At the PBE level, In3As2P (Cm) shows a computed VBM–CBM gap of 0.00 eV. When In3As2P (alloy, F-43m) is measured, the band gap is 0.7 eV (0 K, transmission edge and photoluminescence). According to PBEsol, the pyrite-type rhodium ditelluride(001) surface (12.9 Å slab) has a computed VBM–CBM gap of 0.00 eV. Experimentally, bulk RhTe2 (Pa-3) has a band gap of 0 eV (a metal, no gap).